First-principles data

| Crystal | Symmetry | Case | observed | Method | Remark | Result |
|---|---|---|---|---|---|---|
| BaNi2As2O8 | R-3 | - | ordered moment 2 μB (for Ni, 4.2 K, neutron diffraction) | HSE | - | computed largest spacing between adjacent energy levels near the Fermi level 4.583 eV; computed HOMO-LUMO gap 4.583 eV; maximum spin magnetic moment on a single atom 1.749 Bohr magnetons |
| (110) InCuPdTi surface | F4̄3m | 4.4 Å film | - | LDA | doubtful: it includes the strain energy of another functional's geometry | surface energy γ 1.79 J/m2 |
| alpha-PbO₂ | Pbcn | Fe_Pb, 25% Fe | - | r²SCAN+rVV10 | - | net spin magnetic moment per cell 2.029 Bohr magnetons; maximum spin magnetic moment on a single atom 1.761 Bohr magnetons |
| ThCuPO | P4/nmm | (100) surface, 7.7 Å film | - | r²SCAN | - | computed band gap 0.20 eV |
| (100) NiEr₂BaO₅ surface | Immm | 3.7 Å film | - | rigid-ion Morse (force field) | - | surface energy γ 1.35 J/m2 |
| Al2SbBi | I-42d | - | - | HSE | - | computed smallest direct gap 1.224 eV |
| NiRh₂Ta | P4/mmm | neutral V_Rh, 32-atom cell | - | LDA (VWN) | - | density of electronic states g(E) within roughly 0.4 eV on either side of the Fermi level 0.651 states/eV per atom |
| Ti₃Zr₃Ge₂Si | P31m | As_Ge, 1 in 12 | - | GGA-PBEsol | - | substitutional energy -0.92 eV |
| In₇As₆Sb | P1 | Sn_As (site 5 of 6), 1 in 12 | - | PET-OMat-S (machine-learned potential) | - | substitutional energy 1.07 eV |
| (100) Mo₄WNb surface | Cmm2 | 9.5 Å film | - | mBEEF | - | computed band gap 0.00 eV |
| Mo2Zn9Al3 | P-3m1 | neutral Zn-on-Mo antisite, 42-atom cell, from the pure elements | - | LDA | doubtful: it includes the strain energy of another functional's geometry | E_form 2.42 eV |
| VLaO₄ | I4₁/a | neutral Oᵢ, 48-atom cell, from the pure elements | - | GGA-PBEsol | - | E_form 1.28 eV |
| Zr4InC2Se | P-6m2 | Hf substituting for Zr (site 2 of 2), 1 in 16 | - | r²SCAN+SOC | - | density of electronic states g(E) within roughly 0.4 eV on either side of the Fermi level 0.233 states/eV per atom |
| HgPdCs₂Br₆ | I4/mmm | neutral V_Pd, 40-atom cell | - | PBEsol+DMFT | - | largest screened d-shell local moment in the paramagnetic phase 0.397 Bohr magnetons; largest instantaneous d-shell magnetic moment 1.035 Bohr magnetons |
| YAu2Al4Si | P4/nmm | - | - | vdW-DF-cx | - | density of electronic states g(E) within roughly 0.4 eV on either side of the Fermi level 0.230 states/eV per atom |
| GaZn₃Ca | I4mm | Hg_Ga, 1 in 5 | - | r²SCAN | - | cell length a 4.196 Å; unit-cell parameter c 10.78 Å; average distance from the dopant site to its 5 nearest neighbors 2.671 Å; change in average atomic volume 1.741 % |